HSE06 run on Mg3Sr2BaO6 [C2], +1.5% [100]/[010] shear strain finished: calculated smallest direct gap = 4.803 eV, hole mass (harmonic mean over directions) = 2.764 m_e, energy relative to the unstrained cell = 0.473 meV/atom, shear stress = 0.639 GPa
PBEsol run on vanadia [Pbam], +4.5% [010]/[001] shear strain (remark: doubtful: it relaxed to a cell whose proportions differ from the given one's by over 8%) finished: calculated smallest direct gap = 1.214 eV; vs experiment: unstrained V2O5 (Pmmn): smallest direct gap 2.3 eV (powder, diffuse reflectance)
LDA run on ZnLiRbS2 [I-4m2] finished: calculated smallest direct gap = 2.395 eV
HSE06 run on InGeTe3 [P-31m], +0.5% biaxial strain parallel to (0001) finished: calculated smallest direct gap = 1.163 eV